Computed values

DFT-PBE predicts that AgIn2Pd2Tb (space group P-3m1, #164) has a ρ of 9.64 g/cm^3, a formation energy with respect to competing phases of 43 meV per atom and a Fermi-level density of states of 0.45 per eV per atom. the learned potential PET-OMATPES, at its own relaxed structure and not DFT's predicts that FeGeU (space group Pnma, #62) has a MLIP-relaxed volume of 17.52 A^3/atom, an E_f (MLIP energies, MLIP-relaxed geometries) of -0.240 eV/atom and a ML-potential decomposition energy (negative if stable, all structures relaxed with the same potential) of 59 meV per atom. DFT-r2SCAN gives Ba2MnRb5Si2 (space group Amm2, #38) a ρ of 2.34 g/cm^3, a formation energy with respect to competing phases of 42 meV per atom, an atomization energy per atom of 2.23 eV/atom and a Fermi-level density of states of 0.56 per eV per atom. In experiments on Hg3I2Te2 (monoclinic, C2/c), the density is 7.508 g/cm³ (calculated from X-ray cell). r2SCAN+D4 gives Hg3I2Te2 (space group I213, #199) a ρ of 7.26 g/cm^3 and a formation energy with respect to competing phases of -44 meV per atom. DFT-r2SCAN predicts that CuMn3Zn (space group I4mm, #107) has a magnetic moment of 0.71 μB per atom. DFT-PBE gives perovskite europium titanate (space group Pm-3m, #221) an E_form of -3.14 eV/atom. r2SCAN+U gives CoI6 (space group I41/a) an E_form of -0.11 eV/atom. DFT-HSE06 gives AgAl2Cl7 (space group Cc, #9) a computed band gap of 4.99 eV. DFT-HSE06 predicts that CdF6Pb2 (space group P-62m, #189) has an E_form of -2.31 eV/atom. DD-RSH-CAM with spin-orbit coupling gives AsCaHMg (space group P4/nmm, #129) a computed band gap of 1.55 eV. r2SCAN+U gives Ba2FeNdO5 (space group P21/c, #14) (remark: the crystal is unstable) an O2 release energy of 6.44 eV per molecule. r2SCAN+rVV10 predicts that Cl6Cu2Sr (space group P-1, #2) has an E_form of -1.43 eV/atom. DFT-r2SCAN predicts that Ni3P6Sn (space group P2/m, #10) has a ρ of 5.32 g/cm^3, a formation energy with respect to competing phases of 92 meV per atom, an atomization energy per atom of 4.05 eV/atom and a Fermi-level density of states of 0.29 per eV per atom. DFT-r2SCAN predicts that CuGa2YZr2 (space group Cmcm, #63) has an E_form of -0.52 eV/atom. r2SCAN+rVV10 predicts that Tl4Ba3O5 (space group P-3m1) has an E_form of -1.74 eV/atom. DFT-HSE06 predicts that indium(I) tetrafluoroborate (space group F-43m, #216) has a computed direct band gap of 5.62 eV. As measured, N2PU2 (P-3m1) has an ordered moment of 1.7 μB (for U, 4 K, neutron diffraction). DFT-r2SCAN gives N2PU2 (space group P-3m1, #164) a largest local moment of 1.26 μ_B, a magnetization of 0.42 T, an unsigned degree of spin polarisation at EF of 100 % and an energetic preference for ferromagnetism over the lowest-lying alternative ordering of 14 meV per magnetic atom. DFT-r2SCAN gives KSb(PO4)2 (space group C2/m) a ρ of 3.43 g/cm^3 and an atomization energy per atom of 4.91 eV/atom. DFT-r2SCAN predicts that Mn4PdPt (space group P4/mmm, #123) has a cell volume per atom of 14.8 A^3/atom. DFT-r2SCAN predicts that Ge2OsTa2W (space group C2, #5) has a magnetic moment of 0.00 μB per atom. DFT-r2SCAN predicts that Pd2ScY(331) (space group Fm-3m, #225) has a surface formation energy of 1.27 J/m^2. r2SCAN+rVV10 with independent particles and G0W0's gap predicts that rhombohedral cesium germanium chloride (space group R3m, #160) (gap: G0W0, wavelength: 589, thickness: 500) has a polarization anisotropy of the absorption onset of 0.08 eV, an absorption coefficient at 589 nm of 0.00 per μm, an ε∞ (IPA) of 3.66 and a reciprocal dispersive power of 15.8. DFT-r2SCAN predicts that Cr3MoS6 (space group R-3, #148) has a largest local moment of 2.75 μ_B, a magnetization of 0.00 T and an energetic preference for ferromagnetism over the lowest-lying alternative ordering of -32.6 meV per magnetic atom. r2SCAN+U gives LiO4V2 (space group P21212, #18) a largest local moment of 1.41 μ_B, a magnetization of 0.54 T, an unsigned degree of spin polarisation at EF of 100 % and an energetic preference for ferromagnetism over the lowest-lying alternative ordering of 20.4 meV per magnetic atom.